* tetragonal PbTiO₃ (P4mm): revPBE average volume per atom 15 Å³ per atom [observed: volume = 12.63 Å³/atom (diffraction)]
* lanthanum lutetium oxide LaLuO₃ (P2₁/m), +1% biaxial strain in the (001) plane: MACE-MPA-0 (machine-learned potential) average volume per atom 15 Å³ per atom
* face-centered cubic Nb: GFN1-xTB (tight binding) average volume per atom 19 Å³ per atom [observed: Nb (Im-3m): volume = 18.07 Å³/atom (diffraction)]
* hcp Rh (P63/mmc), +1.6% uniaxial strain along [11-20]: PET-OMat-S (machine-learned potential) average volume per atom 14 Å³ per atom [observed: unstrained Rh (Fm-3m): volume = 13.75 Å³/atom (diffraction)]